First-principles data

Formula  Symmetry  Case  Method  Result  expt.
CaYZn2Ga4  Amm2  -  r²SCAN  volumetric mass density 5.910 g/cm^3; mean NN distance 2.716 Å; a-axis length 6.635 Å; lattice constant b 4.360 Å; unit-cell parameter c 10.46 Å; mean distance between the Zn site and its first-shell neighbors 2.894 Å  -
MoPt2  Immm, orthorhombic  under uniaxial strain of -3% in the [010] direction  optB88-vdW  V/N 15.4 Å³ per atom  unstrained MoPt2 (Immm): volume = 14.77 Å³/atom (diffraction)
rocksalt titanium mononitride  -  -  r²SCAN  incompressibility 295 GPa  bulk modulus = 318 GPa (rock-salt)
W2S3Te  P3m1, trigonal  under uniaxial strain of +2% in the [11-20] direction  r²SCAN+D3(BJ)  energy relative to the unstrained structure 4.979 meV/atom; uniaxial stress σ (positive in tension) 3.982 GPa  -
Zr2PdPt3Al2  P3m1, trigonal  -  HSE  calculated band gap 0.00 eV  -
α-tin  Fd-3m, cubic  under uniaxial strain of +1.6% in the [001] direction  HSE  near-Fermi-level density of states (DOS, window half-width ≈ 0.2 eV) 0.009 states/eV per atom  -
Sc3CoAl3SiGe  P-6  -  r²SCAN  volumetric mass density 4.176 g/cm^3; mean NN distance 2.579 Å; a-axis length 6.595 Å; unit-cell parameter c 3.964 Å; mean interatomic distance between germanium and its 9 nearest neighbouring atoms 2.754 Å; mean interatomic distance between silicon and its 9 nearest neighbouring atoms 2.734 Å  -
Sn2Ge7Si3  P3m1  +3% shear strain between [1-100] and [11-20]  r²SCAN  lowest optical phonon frequency at Γ (imaginary shown as negative) 38.00 cm⁻¹  -